First-principles data

Task: estimate the HSE result for the (110) surface of CaB6 (Pm-3m) (14.6 Å film).
Answer: E_vac − E_F 5.02 eV
As measured, CaB6 (Pm-3m) has a work function of 2.86 eV (thermionic emitter).

Task: estimate the WC result for a VW2Si6(1 1 0) slab (No. 71) (film 8.8 angstroms in thickness).
Answer: E_vac − E_F 5.02 eV

Q: What does GGA-PBEsol give for a (11-20) film of MgAl2Si2 (about 8 Å thick (on the ordered crystal's own axes), with Sn for the outermost Al)?
A: The E_vac − E_F is 4.40 eV.

Task: estimate the GGA-PBE result for a fluorite-type CoSi2(1 1 0) slab (No. 225) (film 11.3 angstroms in thickness).
Answer: E_vac − E_F 4.93 eV
In experiments on CoSi2 (Fm-3m), the work function is 4.4 eV.

Q: What does PBE+D3 give for the (111) surface of Ag (Fm-3m) (4.7 Å film)?
A: The E_vac − E_F is 4.47 eV.
In the lab, it shows a work function of 4.6 eV (single crystal, (111) face, UPS secondary electron cutoff).

Task: estimate the GGA-PBEsol result for a fcc Ti(1 1 0) slab (film 17.2 angstroms in thickness).
Answer: E_vac − E_F 3.39 eV
Experiment gives Ti (P63/mmc) a work function of 4.1 eV (approximate value, photoelectric threshold).

Q: What does LDA give for a D019 Mg3Sn(0001) slab (film 10.3 angstroms in thickness)?
A: The E_vac − E_F is 3.47 eV.

Task: estimate the GGA-PBEsol result for a 9R Li(11-20) slab (No. 166) (film 6.1 angstroms in thickness).
Answer: E_vac − E_F 3.04 eV
In the lab, Li (Im-3m) shows a work function of 2.9 eV.

Task: estimate the GGA-PBEsol result for a (001) film of FeSi (about 9 Å thick, with Ru for the outermost Fe).
Answer: E_vac − E_F 4.54 eV

Q: What does r²SCAN give for the (100) surface of ZrSiS (P4/nmm) (8.8 Å film)?
A: The E_vac − E_F is 4.55 eV.

Task: estimate the GGA-PBE result for the (010) surface of NbRu3Al2 (Cmmm) (6.4 Å film).
Answer: E_vac − E_F 4.69 eV

Task: estimate the r2SCAN+D3(BJ) result for a GaSb(1 0 0) slab (No. 119) (film 16.3 angstroms in thickness).
Answer: E_vac − E_F 4.34 eV
As measured, GaSb (F-43m) has a work function of 4 eV (single crystal, (100) face, p-type).

Q: What does PW91 give for the (101) surface of tetragonal YBa2Cu3O6 (P4/mmm) (3.7 Å film)?
A: The E_vac − E_F is 4.06 eV.

Task: estimate the GGA-PBE result for a TaIrSi2(1 1 0) slab (No. 31) (film 10.0 angstroms in thickness).
Answer: E_vac − E_F 4.65 eV

Task: estimate the GGA-PBEsol result for a MnP-type NiSi(1 0 0) slab (film 7.7 angstroms in thickness).
Answer: E_vac − E_F 4.90 eV
As measured, NiSi (Pnma) has a work function of 4.82 eV.

Q: What does GGA-PBEsol give for the (010) surface of PdSeS (P21/c) (11.4 Å film)?
A: The E_vac − E_F is 4.77 eV.

Q: What does PW91 give for the (010) surface of TiNbGe2 (Cmmm) (4.7 Å film)?
A: The E_vac − E_F is 3.78 eV.

Task: estimate the GGA-PBE result for a sheet of HfSeTe (remark: doubtful).
Answer: E_vac − E_F 4.78 eV

Task: estimate the vdW-DF2 result for a TiNiSi2(1 0 0) slab (No. 31) (film 7.6 angstroms in thickness).
Answer: E_vac − E_F 4.26 eV

Task: estimate the LDA result for a CsCl-type LiAg(1 1 0) slab (film 6.7 angstroms in thickness).
Answer: E_vac − E_F 3.80 eV

Task: estimate the optB88-vdW result for a (110) surface slab of NbO (thickness: approx. 8 Å).
Answer: E_vac − E_F 3.74 eV

Task: estimate the LDA result for a (101) surface slab of TiSb2 (about 11 Å thick, with aluminum in place of the outermost antimony).
Answer: E_vac − E_F 4.26 eV

Q: What does GGA-PBEsol give for a Ni3Sn3Bi(0 1 0) slab (No. 8) (film 10.2 angstroms in thickness)?
A: The E_vac − E_F is 4.47 eV.

Q: What does r²SCAN give for the (100) surface of NbWO4 (Cmmm) (10.6 Å film)?
A: The E_vac − E_F is 4.56 eV.